orthorhombic Ba$_{4}$Cd$_{3}$Cr$_{2}$As$_{6}$ [Cmcm] by PBE -> magnetic moment 0.00 μB per atom
YMn3V3Ge6 [P6mm], on the lattice of YMn3Nb3Ge6 by PBEsol -> magnetic moment 0.50 μB per atom
K2EuSb5 [Cmc21] by PBE+U -> magnetic moment 0.00 μB per atom
rhombohedral CoAl [R$\bar{3}$m], atomic ordering with R$\bar{3}$m symmetry by optB88-vdW -> magnetic moment 0.31 μB per atom
tetragonal Mn$_{6}$AlGaC$_{2}$ [P4/mmm] by r2SCAN -> magnetic moment 1.63 μB per atom
tetragonal Sn$_{3}$CuO$_{4}$ [P4mm] by LDA (remark: doubtful: the run may have ended in a false, metastable or unconverged electronic or spin state) -> magnetic moment 0.04 μB per atom
hexagonal Laves phase HfFe$_{2}$, +2.25% uniaxial deformation along [0001], cell otherwise fixed by PBE -> magnetic moment 1.04 μB per atom; vs measured: unstrained HfFe2 (Fd-3m): net moment = 1.12 μB/atom (at 4.2 K)
tetragonal SmSbTe [P4/nmm], shear strain of +2.25% between the [110] and [001] directions by PBEsol -> magnetic moment 1.78 μB per atom